First-principles data

barium scandium copper telluride BaScCuTe₃ in Cmcm, La on the Ba site, sublattice concentration 1/6 by MACE-MPA-0 (machine-learned potential) → energy of substitution 0.44 eV
GeBiTe₃ in P-1, Al on the Ge site, sublattice concentration 1/6 by DFT-LDA (remark: doubtful: it includes the strain energy of another functional's geometry) → energy of substitution -0.89 eV
UNCl in P4/nmm, (100) surface, 15.3 Å film by PBEsol+SOC (remark: doubtful) → E_vac − E_F 3.14 eV
barium niobium titanium oxide Ba₃NbTi₂O₉ in P-3m1, neutral Ba monovacancy (site 2 of 2), 30-atom simulation cell, with respect to the elemental phases by MACE-MPA-0 (machine-learned potential) → formation energy E_f 3.95 eV
CaBiBS₄ in C2/m, two-dimensional structure, 2 monolayers by HISS+SOC → average electron effective mass 0.56 m_e
indium aluminum antimonide In₂AlSb₃ in P1 by MVS → density of states N(E) averaged over approximately E_F ± 0.4 eV 0.344 states/eV per atom
InF3 in R-3c, under -1.5% of biaxial strain in the (0001) plane by DFT (PBEsol) → length of lattice vector a 5.265 Å, cell length c 14.68 Å; vs experiment: unstrained InF3 (R-3c): a = 5.41, c = 14.377 Å (diffraction)
PdZn7 in Fm-3m, In substituting for Zn (next to 12 Zn), 1 in 28 by AM05 (remark: doubtful: it includes the strain energy of another functional's geometry) → energy of substitution 0.88 eV
tantalum nickel germanide TaNi₂Ge₃ in P4/mmm by HSEsol → mean atomic volume 13.5 Å³/atom
tantalum tungsten oxide Ta₃WO₆ in R3, Mo on the Ta site (site 3 of 3), sublattice concentration 1/12 by r2SCAN+rVV10+SOC (remark: doubtful: the cells may differ in a second way, such as a distortion that only some of them made, so their differences needn't come from the stated change) → density of states N(E) averaged over approximately E_F ± 0.4 eV 0.293 states/eV per atom
ordered Si₀.₅Ge₀.₅S in Cm by HSE06+D3(BJ) → formation energy referenced to the Cmc21 phases of SiS and GeS 10.30 meV per atom
Bi₂S₂Se in Immm, (100) facet, t_film = 12.2 Å by r2SCAN meta-GGA (remark: doubtful: the cells may differ in a second way, such as a distortion that only some of them made, so their differences needn't come from the stated change) → surface energy γ 0.26 J/m^2
strontium silver bismuth antimonide Sr₂Ag₄BiSb₃ in P-4m2, Pb on the Sb site (4-fold site), sublattice concentration 1/12 by r2SCAN meta-GGA → length of lattice vector a 4.698 Å, cell length c 12.15 Å, avg. dopant–NN distance (4 neighbors) 3.003 Å, lattice volume change on a per-atom basis 0.241 %
Sn₃Ge₄C in P3m1, (11-20) facet, t_film = 6.1 Å by r2SCAN meta-GGA → surface energy γ 0.54 J/m^2
lutetium palladium silicide LuPd₂Si in Pnma by r2SCAN+D3(BJ)-ATM (remark: doubtful: it includes the strain energy of another functional's geometry) → enthalpy of formation -1.01 eV/atom
Pt3Ni4 in R-3m, (11-20) surface, 6.6 Å film by DFT (PBEsol) → density of states N(E) averaged over approximately E_F ± 0.2 eV 1.774 states/eV per atom, spin polarization near the Fermi level -50.24 %, maximum atom-resolved spin moment 0.840 μB